Task: estimate the PBEsol result for P on the C site (next to 3 Si and 1 W) in WSiC2 [P3m1] (6.25% P substitution).
Answer: a 3.127 Å, unit cell dimension c 11.15 Å, average distance from the impurity site to the 4 nearest atoms 2.247 Å and per-atom volume change ΔV/V0 2.848 %

Q: What does r²SCAN give for Hg2ZnCdTe4 [I-42m]?
A: The formation enthalpy is -0.37 eV per atom.

Task: estimate the PBE result for a neutral vacant S site (site 1 of 3) in HfZrS3Se [P3m1] (24-atom simulation cell, with respect to the elemental phases) (remark: doubtful: it includes the strain energy of another functional's geometry).
Answer: formation enthalpy 4.14 eV

Task: estimate the PET-MAD-S 1.6 (machine-learned potential) result for CaSn3Te4 [Pm-3m].
Answer: V/N 32.4 Å³ per atom

Q: What does PBEsol give for Al on the Zn site in ZnO [P42/mnm] (1 out of 16)?
A: The a is 5.528 Å, the unit cell dimension c is 3.243 Å, the average distance from the impurity site to the 4 nearest atoms is 1.801 Å and the per-atom volume change ΔV/V0 is -0.169 %.

Q: What does LDA give for the (100) surface of TiMo [Cmmm] (14.3 Å film)?
A: The workfunction is 3.29 eV.

Experimentally, bulk SiO2 (P42/mnm) has an optical gap of 8.75 eV (single crystal, 290 K, optical absorption threshold).
Q: What does WC give for the (001) facet of moganite (SiO2) (film thickness 13.7 Å)?
A: The calculated direct gap Eg,dir is 1.962 eV.

Q: What does PW91 give for the (110) BaHg surface [Pm-3m] (film thickness 14.4 Å)?
A: The density of states within about 0.2 eV of the Fermi energy is 0.808 states/eV per atom.

Task: estimate the PBEsol result for the (100) orthorhombic PtSi surface (film thickness 14.0 Å).
Answer: mean NN distance 2.395 Å, slab thickness d between the centres of the outermost atoms 12.99 Å and separation of the closest pair of atoms 2.341 Å

Q: What does PBE give for the (100) NbWSi4 surface [C2/m] (film thickness 16.1 Å)?
A: The mean NN distance is 2.601 Å, the slab thickness d between the centres of the outermost atoms is 14.47 Å and the separation of the closest pair of atoms is 2.542 Å.

Task: estimate the PBE result for AlIn3P4 [P-43m].
Answer: density 4.133 g/cc, mean NN distance 2.470 Å, a 5.838 Å, Al–neighbour distance averaged over the 4 closest atoms 2.410 Å and In–neighbour distance averaged over the 4 closest atoms 2.570 Å

Task: estimate the r2SCAN+rVV10 result for Fe on the Ga site in GaAs [P3m1] (1 out of 18) (remark: doubtful: it includes the strain energy of another functional's geometry).
Answer: substitutional energy 1.66 eV

When MgSiP2 (I-42d) is measured, a = 5.721 Å and the density is 2.296 g/cm³ (chalcopyrite, X-ray).
Q: What does r²SCAN give for chalcopyrite MgSiP2 [I-42d]?
A: The a is 5.713 Å, the unit cell dimension c is 10.18 Å, the density is 2.285 g/cc, the mean NN distance is 2.323 Å and the Si–neighbour distance averaged over the 4 closest atoms is 2.250 Å.

Task: estimate the r²SCAN result for a sheet of InGaSSe [P63mc] (1 layer) (remark: doubtful).
Answer: ionization potential (IP) 6.11 eV

Task: estimate the PBE+D3(BJ) result for SnPtS4 [P2/m] (remark: without LO-TO splitting).
Answer: highest-frequency Γ mode without LO–TO splitting 332 cm^-1

Q: What does PBE give for Co2NiAl [I4/mmm]?
A: The V/N is 11.4 Å³ per atom.

Task: estimate the SevenNet-0 (machine-learned potential) result for MnPd2Li [Fm-3m].
Answer: V/N 14.4 Å³ per atom

Q: What does PBEsol give for GaB3N2P2 [Cm]?
A: The Ga–neighbour distance averaged over the 2 closest atoms is 1.962 Å.

Task: estimate the PBEsol result for In2NAs [P3m1].
Answer: V/N 21.3 Å³ per atom

Task: estimate the PET-OMat-S (machine-learned potential) result for In3GaN3As [P3m1].
Answer: V/N 17.7 Å³ per atom

Q: What does PBEsol give for a free-standing 2D crystal of GeCrTe3?
A: The max. atomic spin moment ms is 2.986 μB.

Task: estimate the PBE result for ordered Si1.5Sn0.5C [P3m1].
Answer: density of states within about 0.2 eV of the Fermi energy 0.081 states/eV per atom, Voigt–Reuss–Hill shear modulus 63.04 GPa, VRH Young's modulus 157.1 GPa, C11 184.8 GPa, C12 37.18 GPa and C13 56.63 GPa

As measured, bulk GeBiSbTe4 (trigonal, R-3m) has a band gap of 0.2 eV.
Task: estimate the HSE06 result for a free-standing 2D crystal of GeBiSbTe4 [R3m] (1 ML).
Answer: calculated direct gap Eg,dir 0.830 eV

Task: estimate the r²SCAN result for LaPd2Sb2 [P4/nmm].
Answer: density of states within about 0.4 eV of the Fermi energy 0.372 states/eV per atom

Task: estimate the optB88-vdW result for TiNbRh5Cu2Al5 [P4mm] (remark: doubtful: it includes the strain energy of another functional's geometry).
Answer: Ti2Rh5Cu2Al5–Nb2Rh5Cu2Al5 mixing energy (P4mm endmembers as reference) 4.269 meV/atom

Q: What does r²SCAN give for Mn substituting for Ru in ReRuB4 [P-6m2] (1 in 4)?
A: The a is 2.893 Å, the unit cell dimension c is 7.321 Å, the average distance from the impurity site to the 8 nearest atoms is 2.165 Å and the per-atom volume change ΔV/V0 is -1.584 %.

When YNi5 (P6/mmm) is measured, the formation enthalpy is -204 kJ/mol (298 K, aluminium solution calorimetry).
Q: What does PBEsol give for CaCu5-type YNi5?
A: The formation enthalpy is -0.31 eV per atom.

Q: What does PBE+D3(BJ) give for L12 LiAl3?
A: The density of states within about 0.2 eV of the Fermi energy is 0.316 states/eV per atom and the mean Fermi velocity ⟨vF⟩ is 11.97 10⁵ m/s.

Q: What does SCAN give for AlInGa2S6 [R3]?
A: The harmonic average of the effective mass of holes over crystal directions is 0.622 m₀.

Task: estimate the LDA result for a neutral Si interstitial in Co2NiSi6 [I4/mmm] (45-atom supercell).
Answer: density of states within about 0.4 eV of the Fermi energy 0.223 states/eV per atom

Q: What does PBEsol+D3 give for O on the N site (site 4 of 8) in ordered Si1.5Ge1.5N4 [Cc] (1 out of 16)?
A: The total spin magnetic moment of the cell is 1 μB and the max. atomic spin moment ms is 0.422 μB.

Experimentally, bulk Al2O3 (sapphire, R-3c) has a band gap of 9.0 eV.
Q: What does HSE06 give for the (11-20) Al2O3 surface [R3m] (film thickness 4.5 Å)?
A: The calculated direct gap Eg,dir is 4.797 eV.